crystal  space group  system  method  result  observed
orthorhombic H2TiZr  Pmmm, orthorhombic  +2% biaxial strain parallel to (010)  DFT (PBE)  length of lattice vector a 3.130 Å; lattice parameter b 3.098 Å; unit cell dimension c 4.895 Å; calculated density 4.936 g cm⁻³; average nearest-neighbour interatomic distance 1.948 Å; shortest Ti nearest-neighbour distance 1.913 Å  -
orthorhombic GeO6Si2  C222, orthorhombic  -  DFT (PBEsol)  length of lattice vector a 5.172 Å; lattice parameter b 9.083 Å; unit cell dimension c 5.695 Å; calculated density 2.790 g cm⁻³; average nearest-neighbour interatomic distance 1.640 Å; shortest O nearest-neighbour distance 1.623 Å  -
orthorhombic Gd5Ge2Sb2  Cmce, orthorhombic  -  PBE+U  length of lattice vector a 15.42 Å; lattice parameter b 7.978 Å; unit cell dimension c 7.973 Å  a = 15.172, b = 7.982, c = 7.98 Å (on the paper's own axes)
tetragonal Pd4Se  P-42_1c, tetragonal  -  r2SCAN meta-GGA  length of lattice vector a 5.278 Å; unit cell dimension c 5.696 Å; calculated density 10.56 g cm⁻³; average nearest-neighbour interatomic distance 2.472 Å; shortest Pd nearest-neighbour distance 2.472 Å; longest center-to-vertex distance in the Pd coordination polyhedron 3.141 Å  a = 5.23, c = 5.643 Å, density = 10.74 g/cm³ (pycnometry)